wurtzite CdSe was studied in HSE, where its calculated minimum direct band gap equals 1.242 eV. In experiments on it, the band gap is 1.74 eV (300 K).
VCoSi in F-43m (+2% uniaxial strain along [001]) was studied in GGA-PBE, where its crystallographic density Dx equals 5.716 g/cc, its nearest-neighbor distance averaged over all atoms equals 2.353 Å, its minimum first-shell coordination distance d_min of Co equals 2.353 Å, its distance from Co to its farthest first-shell neighbor equals 2.353 Å and its average lateral strain equals -0.563 %.
cubic ZrN was studied in GGA-PBE, where its average volume per atom equals 12.2 Å³/atom. Experimentally, it has a volume of 11.99 Å³/atom (diffraction).
InGaSSe in R3m, rhombohedral (+3% axial strain in the [11-20] direction) was studied in GW (G₀W₀@PBEsol), where its calculated minimum direct band gap equals 1.397 eV.
Within MACE-MPA-0 (machine-learned potential), Th₂PO₂I in P4mm, tetragonal is found to have an arithmetic mean of the Voigt and Reuss shear moduli of 34.23 GPa, a Hill-averaged Young's modulus of 76.49 GPa, an elastic stiffness constant C11 of 155.5 GPa, an elastic stiffness constant C12 of 22.43 GPa, an elastic stiffness constant C13 of 6.86 GPa and an elastic stiffness constant C33 of 24.38 GPa.
rock-salt AgCl (-1.5% axial strain in the [110] direction) was studied in GGA-PBEsol, where its lowest ω_opt(Γ) (< 0 if imaginary) equals 114.3 cm-1, its average ε∞ equals 5.478 and its long-wavelength index of refraction (isotropic average) equals 2.341. Measurements on unstrained AgCl (Fm-3m) find a refractive index of 2.002 (high-frequency electronic limit, n infinity). Measurements on unstrained AgCl (NaCl type, Fm-3m) find an electronic permittivity of 4 (infrared reflectivity oscillator fit).
La2MoO6 in I-42m was studied in GGA-PBEsol, where its ΔEf equals -2.96 eV atom⁻¹.
Within GGA-PBE, CaMgHfGe2 in Cmmm (+2% biaxial strain in the (001) plane) is found to have a DOS near EF (about ±0.2 eV) of 0.319 states/eV per atom, an energy relative to the unstrained structure of 6.780 meV per atom and an average in-plane stress (tensile positive) of 2.363 GPa.
Within GGA-PBE, zinc-blende AlN is found to have a K0 of 194 GPa. Experimentally, AlN (hexagonal, P63mc) has a bulk modulus of 207.9 GPa.
CuAu-ordered Ga₂SbAs in P-4m2, tetragonal (under biaxial strain of +0.8% in the (100) plane) was studied in optB88-vdW (remark: without LO-TO splitting), where its highest Γ-point phonon frequency equals 233 cm-1.
An isolated sheet of GaSe (in-plane εxx = εyy = +0.75%) was studied in SCAN, where its calculated VBM–CBM gap equals 2.18 eV.
Within revPBE, InAlN₂ in P3m1, trigonal (under biaxial strain of +0.5% in the (0001) plane) is found to have an effective mass of electrons of 0.14 m₀.
Within r²SCAN, Li₆V₂CrF₁₈ in C2/m, monoclinic is found to have a calculated E_CBM − E_VBM over the mesh k-points only (may exceed the true Eg, taken as 0 if below 0.1 eV) of 0.00 eV.
Ti₂VCN₂ in C2/m, monoclinic (ordered variant in C2/m) was studied in GGA-PBEsol, where its DOS near EF (about ±0.4 eV) equals 0.433 states/eV per atom and its E − E(Immm ordering) equals -2.040 meV per atom.
Within PBE+D3(BJ), NaSb₂NbO₆ in P4mm, tetragonal (pressure: 4 GPa) is found to have a calculated minimum direct band gap of 1.262 eV.
Ti₈Al₄CN₃ in P-3m1, trigonal (under biaxial strain of +1.5% in the (10-10) plane) was studied in GGA-PBE, where its unit cell dimension c equals 27.71 Å, its crystallographic density Dx equals 4.120 g/cc, its nearest-neighbor distance averaged over all atoms equals 2.283 Å, its minimum first-shell coordination distance d_min of N equals 2.081 Å, its distance from N to its farthest first-shell neighbor equals 2.109 Å and its out-of-plane strain ε⊥ for the (10-10) orientation equals -0.689 %.
Within GGA-PBE, HfZrGe₂O₈ in I-4, tetragonal (under biaxial strain of +3% in the (001) plane) is found to have an average in-plane stress (tensile positive) of 12.01 GPa.
Within GW (G₀W₀@PBE), Mo2SeTe3 in P3m1 (+2% uniaxial strain along [11-20]) is found to have a calculated VBM–CBM gap of 0.78 eV.
α-NaAlO2 in R-3m (-1% uniaxial strain along [1-100]) was studied in revPBE (remark: doubtful), where its directional harmonic mean hole mass ⟨1/mh*⟩⁻¹ equals 1.123 m₀.
Within HSE06@PBE, InGa2P2As in Imm2 (-2.4% uniaxial strain along [100]) is found to have a calculated minimum direct band gap of 1.413 eV.
Within Vashishta (force field), α-quartz SiO₂ in P3₂21, trigonal (under biaxial strain of +0.5% in the (0001) plane) is found to have an energy relative to the unstrained structure of 0.150 meV per atom and an average in-plane stress (tensile positive) of 0.383 GPa.
Within GGA-PBEsol, Bi₂O₃ in P-42₁c, tetragonal is found to have a ΔEf of -1.20 eV atom⁻¹. Measurements on Bi2O3 (P21/c) find a formation enthalpy of -573.9 kJ/mol, or -1.19 eV/atom.
Within GGA-PBE, AlTaO₄ in P-4m2, tetragonal is found to have a calculated minimum direct band gap of 3.071 eV.
Ti₄MoCN₄ in Imm2, orthorhombic (+2.25% axial strain in the [010] direction) was studied in GGA-PBE, where its DOS near EF (about ±0.2 eV) equals 0.488 states/eV per atom, its energy relative to the unstrained structure equals 8.152 meV per atom and its applied uniaxial stress (σ > 0 for tension) equals 10.80 GPa.
Within LDA, PbCdI₄ in P3m1, trigonal ((0001)-plane biaxial strain: +3.6%, cell clamped out of plane) (remark: without LO-TO splitting) is found to have a highest Γ-point phonon frequency of 131 cm-1.
Within HSEsol, B2NAs in P-4m2 (-0.5% uniaxial strain along [001]) is found to have a calculated VBM–CBM gap of 0.64 eV.
Within LDA, Hf2SnTiO8 in I-42m is found to have a calculated VBM–CBM gap of 2.14 eV.
Within r²SCAN, ZrCrN₂ in P4/mmm, tetragonal is found to have a lowest ω_opt(Γ) (< 0 if imaginary) of 182.8 cm-1.
Ba₄MnFeO₆ in Cc, monoclinic was studied in PBE+U, where its average volume per atom equals 18.2 Å³/atom.
In₃Al₅Sb₈ in P3m1, trigonal was studied in r²SCAN, where its calculated minimum direct band gap equals 0.674 eV.
MgTaNbO₆ in P-42₁m, tetragonal (-2.4% axial strain in the [001] direction) was studied in r²SCAN (remark: without LO-TO splitting), where its highest Γ-point phonon frequency equals 886 cm-1.
CaZn2As2 in P-3m1 was studied in PBE+D3(BJ), where its average volume per atom equals 20.3 Å³/atom. As measured, it has a volume of 21.03 Å³/atom (diffraction).